{"compound": "L21 TiCu2Al", "system": "uniaxial strain ε = -3% along [110]", "measured": "unstrained TiCu2Al (Fm-3m): volume 13.66 Å³/atom (diffraction)", "method": "r2SCAN", "volume [Å³/atom]": 13}